Computed values

HSE06 predicts that RhCuAl3 (I4mm) has a near-Fermi-level density of states (DOS, window half-width ≈ 0.2 eV) of 0.268 states/eV per atom.
PBEsol gives Ru2CoNiAl4 (P4mm) a near-Fermi-level density of states (DOS, window half-width ≈ 0.2 eV) of 0.593 states/eV per atom, a Voigt–Reuss–Hill shear modulus of 108.8 GPa, a Hill-averaged Young's modulus of 275.8 GPa, a C11 of 296.9 GPa, a C12 of 153.8 GPa and a C13 of 135.0 GPa.
HISS predicts that TaRu3 (Pm-3m) has a near-Fermi-level density of states (DOS, window half-width ≈ 0.2 eV) of 0.840 states/eV per atom, a mean carrier speed at the Fermi energy of 6.246 10⁵ m/s, a Voigt–Reuss–Hill shear modulus of 126.5 GPa, a Hill-averaged Young's modulus of 336.4 GPa, a C11 of 412.6 GPa and a C12 of 286.6 GPa.
PBEsol predicts that CrB2 (R-3m) has a near-Fermi-level density of states (DOS, window half-width ≈ 0.2 eV) of 0.409 states/eV per atom.
HSE06 gives La2PdPtGe2N2 (P-4m2) a near-Fermi-level density of states (DOS, window half-width ≈ 0.2 eV) of 0.296 states/eV per atom.
r2SCAN predicts that L12 Pt3Sn (Pm-3m) has a near-Fermi-level density of states (DOS, window half-width ≈ 0.2 eV) of 0.288 states/eV per atom and a mean carrier speed at the Fermi energy of 3.183 10⁵ m/s.
WC predicts that Pt2Ge3 (P6_3/mmc) (at the lattice parameters of Pt2Si3) has a near-Fermi-level density of states (DOS, window half-width ≈ 0.2 eV) of 0.324 states/eV per atom.
MS2 predicts that FeSi (P2_1/c) has a near-Fermi-level density of states (DOS, window half-width ≈ 0.2 eV) of 0.409 states/eV per atom, a spin polarization P close to the Fermi level of -21.44 % and a largest local magnetic moment (spin contribution) of 0.990 μ_B.
LDA+SOC gives YbMn2Ge2 (I4/mmm) (+1.6% biaxial strain parallel to (001)) (remark: not the ground state; 4f moments left out) a near-Fermi-level density of states (DOS, window half-width ≈ 0.2 eV) of 0.809 states/eV per atom, a largest local magnetic moment (spin contribution) of 2.382 μ_B and a largest magnitude of the atomic orbital moment μ_L of 0.022 μ_B. In experiments on YbMn2Ge2 (I4/mmm), the ordered moment is 3.03 μB (for Mn, at 10 K, by neutron diffraction, on a powder).
HSE06 gives NiPdSe2 (Pnnm) a near-Fermi-level density of states (DOS, window half-width ≈ 0.2 eV) of 0.354 states/eV per atom.
r2SCAN gives CaYSeS (P4mm) a near-Fermi-level density of states (DOS, window half-width ≈ 0.2 eV) of 0.283 states/eV per atom, a Voigt–Reuss–Hill shear modulus of 47.56 GPa, a Hill-averaged Young's modulus of 117.3 GPa, a C11 of 130.8 GPa, a C12 of 68.00 GPa and a C13 of 21.04 GPa.
r2SCAN predicts that MgInSnSb (P4mm) (-1.5% uniaxial deformation along [001]) (remark: doubtful) has a near-Fermi-level density of states (DOS, window half-width ≈ 0.2 eV) of 0.375 states/eV per atom, a mean carrier speed at the Fermi energy of 10.04 10⁵ m/s and a strain energy of 0.430 meV/atom.
PBEsol predicts that CrPt5 (P4/mmm) ((001) in-plane biaxial strain of +1%, no out-of-plane cell relaxation) has a near-Fermi-level density of states (DOS, window half-width ≈ 0.2 eV) of 1.280 states/eV per atom, a spin polarization P close to the Fermi level of 5.71 %, an atomic orbital magnetic moment (most magnetic element) of 0.016 μ_B, a strain energy of 5.231 meV/atom and an average in-plane stress (tensile positive) of 5.949 GPa.
r2SCAN gives RuPt2Ni2Ga5 (P4mm) (under 6 GPa) a near-Fermi-level density of states (DOS, window half-width ≈ 0.2 eV) of 0.361 states/eV per atom.
optB88-vdW gives Ag2AuSb4 (C2/m) a near-Fermi-level density of states (DOS, window half-width ≈ 0.2 eV) of 0.492 states/eV per atom.
LDA gives BaLaTi2O6 (P4/mmm) a near-Fermi-level density of states (DOS, window half-width ≈ 0.2 eV) of 0.265 states/eV per atom.
r2SCAN gives Y4Co2InGa3 (Cm) (+1.5% uniaxial deformation along [010]) a near-Fermi-level density of states (DOS, window half-width ≈ 0.2 eV) of 0.837 states/eV per atom.
PBEsol gives Mo2Co3Pt2Ni (I-4m2) a near-Fermi-level density of states (DOS, window half-width ≈ 0.2 eV) of 0.935 states/eV per atom, a spin polarization P close to the Fermi level of -14.62 % and a largest local magnetic moment (spin contribution) of 0.395 μ_B.
r2SCAN gives MgTi2C (R-3m) a near-Fermi-level density of states (DOS, window half-width ≈ 0.2 eV) of 0.523 states/eV per atom and a mean carrier speed at the Fermi energy of 2.931 10⁵ m/s.
GAM predicts that Mg5NiIn (P4/mmm) has a near-Fermi-level density of states (DOS, window half-width ≈ 0.2 eV) of 0.406 states/eV per atom.
PBEsol gives BaSbAs (P2_1/m) (-1% uniaxial deformation along [001]) (remark: doubtful) a near-Fermi-level density of states (DOS, window half-width ≈ 0.2 eV) of 0.321 states/eV per atom.
HSE12 predicts that BaAgCuPb2 (P4/nmm) has a near-Fermi-level density of states (DOS, window half-width ≈ 0.2 eV) of 0.414 states/eV per atom.
HSE06+D3(BJ) predicts that Hf2ReS3Se3 (Cm) has a near-Fermi-level density of states (DOS, window half-width ≈ 0.2 eV) of 0.108 states/eV per atom.
HSE06 predicts that TiMn2Se6 (P-3m1) has a near-Fermi-level density of states (DOS, window half-width ≈ 0.2 eV) of 0.213 states/eV per atom, a spin polarization P close to the Fermi level of 83.65 % and a largest local magnetic moment (spin contribution) of 3.684 μ_B.
TASK gives Sr2FeMoO6 (P4/mmm) a near-Fermi-level density of states (DOS, window half-width ≈ 0.2 eV) of 0.271 states/eV per atom, a spin polarization P close to the Fermi level of 12.42 % and a largest local magnetic moment (spin contribution) of 4.163 μ_B.
HSE06 predicts that BaZnSb2 (P4/nmm) has a near-Fermi-level density of states (DOS, window half-width ≈ 0.2 eV) of 0.119 states/eV per atom.
r2SCAN predicts that Ni3InSnS2 (R-3m) (-1.5% biaxial strain in the (0001) plane) has a near-Fermi-level density of states (DOS, window half-width ≈ 0.2 eV) of 0.431 states/eV per atom, a strain energy of 3.553 meV/atom and an average in-plane stress (tensile positive) of -2.494 GPa.
r2SCAN predicts that 1T-PtSe2 (P-3m1) (+1.5% biaxial strain in the (0001) plane) has a near-Fermi-level density of states (DOS, window half-width ≈ 0.2 eV) of 0.215 states/eV per atom and a mean carrier speed at the Fermi energy of 3.836 10⁵ m/s.
OFR2 predicts that WRu3IrSi5 (P4mm) has a near-Fermi-level density of states (DOS, window half-width ≈ 0.2 eV) of 0.440 states/eV per atom.
LDA gives Mn3Ni5 (Cmmm) a near-Fermi-level density of states (DOS, window half-width ≈ 0.2 eV) of 1.020 states/eV per atom, a spin polarization P close to the Fermi level of 25.24 % and a largest local magnetic moment (spin contribution) of 3.226 μ_B.
LDA gives NbO2 (I4_1/amd) (+1.5% biaxial strain parallel to (001)) a near-Fermi-level density of states (DOS, window half-width ≈ 0.2 eV) of 0.283 states/eV per atom.
LDA gives Li2SnSTe2 (P3m1) a near-Fermi-level density of states (DOS, window half-width ≈ 0.2 eV) of 0.510 states/eV per atom.